* orthorhombic perovskite BiInO<sub>3</sub> [Pna2<sub>1</sub>, No. 33]: PBEsol calculated smallest valence-to-conduction band gap at the same k-point 2.958 eV
* B3 SrTe: r2SCANh calculated smallest valence-to-conduction band gap at the same k-point 3.824 eV; vs experimental value: SrTe (Fm-3m): smallest direct gap = 3.6 eV (optical spectroscopy)
* hexagonal β-CCuNS, -0.5% (10-10) biaxial strain: SCAN0 calculated smallest valence-to-conduction band gap at the same k-point 4.449 eV; vs experimental value: CCuNS (rhombohedral beta-CCuNS, R3m): smallest direct gap = 3.84 eV (film, UV-vis absorption)
* cesium zinc tin silicide (Cs<sub>4</sub>Zn<sub>2</sub>SnSi) [Amm2, No. 38]: LDA calculated smallest valence-to-conduction band gap at the same k-point 0.385 eV
* Al<sub>3</sub>In<sub>2</sub>P<sub>3</sub>Sb<sub>2</sub> [R3m, No. 160]: HSE06 calculated smallest valence-to-conduction band gap at the same k-point 0.464 eV, directionally averaged hole effective mass (harmonic mean) 0.218 m_0
* ordered CdS0.2Se0.2Te0.6 [No. 160]: HSE06 calculated smallest valence-to-conduction band gap at the same k-point 0.985 eV
* lutetium scandium indium nitride (LuScIn<sub>2</sub>N<sub>4</sub>) [I4/mmm, No. 139], at 8 gigapascals: DSH+SOC calculated smallest valence-to-conduction band gap at the same k-point 1.698 eV
* antifluorite Li<sub>2</sub>O: DD-r2SCANH calculated smallest valence-to-conduction band gap at the same k-point 9.130 eV